Computed values

With PBEsol, we obtain for Cu₄ICl₃ (P4̄3m, no. 215) ((111) biaxial strain, ε = -2%) a reciprocal of the direction-averaged inverse hole effective mass of 0.593 m_e, a total energy per atom referenced to zero strain of 3.973 meV per atom and an average in-plane normal stress (+ tensile, − compressive) of -1.413 GPa.
With LDA, we obtain for SnSi₃C₄ (P4̄3m, no. 215) (-1.6% [111] uniaxial strain) a static k value of 11.
With PBEsol, we obtain for orthorhombic dicobalt phosphide (-0.75% [001] uniaxial strain) a lattice parameter a of 5.433 Å, a cell length b of 3.476 Å, a c lattice constant of 6.483 Å, a calculated density of 8.075 g/cm³, an average distance from each atom to its closest neighbor of 2.154 Å and a minimum first-shell distance around P of 2.118 Å. Experiment gives Co2P (Pnma) a = 5.646, b = 3.513, c = 6.608 Å (diffraction, on the paper's own axes). Experiment gives unstrained Co2P (C23, Pnma) a density of 7.5 g/cm³.
With PBE, we obtain for TaNbTiN₃ (P6̄2m, no. 189) (remark: doubtful: it includes the strain energy of another functional's geometry) a ΔE vs. P6̄ order of -3.323 meV per atom.
With rSCAN, we obtain for a sheet of AlN an ionization potential of 5.6 eV.
With PBEsol, we obtain for Na₃Bi (trisodium bismuthide) (Fm3̄m, no. 225) a V/N of 27 Å³/atom.
Calculations on LuMn₆Sn₄Ge₂ (P6/mmm, no. 191) with PBEsol yield a density of electronic states g(E) within roughly 0.4 eV on either side of the Fermi level of 0.577 states/eV per atom, a spin polarization around the Fermi energy of -11.09 % and a maximum local spin moment of 2.168 Bohr magnetons.
With MACE-MPA-0 (machine-learned potential), we obtain for Sr₂ZrTiO₆ (I4/m, no. 87) a V/N of 13 Å³/atom.
With LDA, we obtain for CdHgTe₂ (P4/mmm, no. 123) (uniaxial ε_[001] = +1.5%, ε_⊥ = 0) an average distance from each atom to its closest neighbor of 2.978 Å, a minimum first-shell distance around Cd of 2.978 Å and a distance from cadmium to the furthest atom in its first coordination sphere of 3.020 Å.
Calculations on Hf₄NbN₅ (I4/mmm, no. 139) with LAK (remark: doubtful) yield a density of electronic states g(E) within roughly 0.2 eV on either side of the Fermi level of 0.329 states/eV per atom.
With PBE+D3, we obtain for Ge₃Si₃N₈ (Imm2, no. 44) ((001) biaxial strain, ε = -1.5%) an electron band mass of 0.36 m_e.
Calculations on Zn₅Se₂Te₃ (C2/m, no. 12) with PBE yield a density of electronic states g(E) within roughly 0.2 eV on either side of the Fermi level of 0.401 states/eV per atom.
Calculations on MgZn₂O₃ (Imm2, no. 44) (at p = 15 GPa) with r²SCAN (remark: doubtful) yield a reciprocal of the direction-averaged inverse hole effective mass of 0.828 m_e.
Calculations on Er₂CuAl₃ (R3̄m, no. 166) with PBEsol yield a magnetization M of 0.8 μB per atom.
Calculations on SnSiO₄ (I4̄, no. 82) with PBEsol (remark: without LO-TO splitting) yield a highest optical phonon frequency at Γ of 938 cm-1.
With PBE, we obtain for Li₂NbBiO₆ (R3, no. 146) a lattice parameter a of 5.404 Å, a c lattice constant of 14.59 Å, a calculated density of 5.558 g/cm³, an average distance from each atom to its closest neighbor of 2.031 Å, a minimum first-shell distance around Li of 2.127 Å and a distance from lithium to the furthest atom in its first coordination sphere of 2.276 Å.
With PET-OMAD-S+D3(BJ) (machine-learned potential), we obtain for ZrI₄ (zirconium(IV) iodide) (P2/c, no. 13) (-2.4% [100] uniaxial strain) a total energy per atom referenced to zero strain of 1.739 meV per atom and a σ_uniaxial (tensile > 0) of -0.653 GPa.
With PBEsol, we obtain for GaAl₅P₆ (Pm, no. 6) a heat of formation of -0.5 eV/atom.
Calculations on TaCrN₂ (P6̄m2, no. 187) with PBEsol yield a V/N of 9 Å³/atom.
Calculations on Mg₆S₃Se₂Te (Cm, no. 8) with PBEsol yield a heat of formation of -1.2 eV/atom.
Calculations on InBN₂ (P3m1, no. 156) with SevenNet-l3i5 (machine-learned potential) yield a C11 of 87.52 GPa, a C12 of 326.1 GPa, a C13 of 123.8 GPa, a C33 of 491.1 GPa and a C44 of 50.53 GPa.
Calculations on InOBr (Pmmn) with PBE+D3(BJ) (remark: without LO-TO splitting) yield a highest optical phonon frequency at Γ of 599 cm-1.
Calculations on Sr2Zn5Cd5 (P-6m2) with PW91 yield a density of electronic states g(E) within roughly 0.4 eV on either side of the Fermi level of 0.391 states/eV per atom.
With rev-vdW-DF2, we obtain for ZrTa₃Nb₄N₈ (P3m1, no. 156) ((0001) biaxial strain, ε = +1%) a density of electronic states g(E) within roughly 0.4 eV on either side of the Fermi level of 0.240 states/eV per atom.
With RPBE, we obtain for a 2D sheet of WMoS₄ (biaxial in-plane strain ε = -0.75%) an electron affinity of 3.8 eV.
Calculations on InGaNSb (P2221) with PW91 (remark: doubtful: it includes the strain energy of another functional's geometry) yield a heat of formation of 0.2 eV/atom.
With HSEsol, we obtain for Ta₂Mo₂O₁₁ (R3̄m, no. 166) a calculated minimum direct band gap of 3.930 eV.
Calculations on BaSrZr₂O₆ (P4/mmm, no. 123) (at p = 4.5 GPa) with LDA (VWN) yield a calculated minimum direct band gap of 3.274 eV.
Calculations on Zr₃GeO₈ (I4̄2m, no. 121) (+1% [110] uniaxial strain) with PET-MAD-S 1.6 (machine-learned potential) yield a total energy per atom referenced to zero strain of 1.072 meV per atom and a σ_uniaxial (tensile > 0) of 3.034 GPa.
Calculations on PbSiGe₂ (P3m1, no. 156) (+1.5% equibiaxial strain in (0001), other strain components zero) with r²SCAN yield a calculated E_g of 0.0 eV.
With LDA, we obtain for Ge₈S₂Se₅Te (Pm, no. 6) a reciprocal of the direction-averaged inverse hole effective mass of 0.404 m_e.
Calculations on Ti₂VMoN₂ (Imm2, no. 44) (uniaxial ε_[010] = +2%, ε_⊥ = 0) with PET-OMat-S (machine-learned potential) yield a total energy per atom referenced to zero strain of 5.423 meV per atom and a σ_uniaxial (tensile > 0) of 6.864 GPa.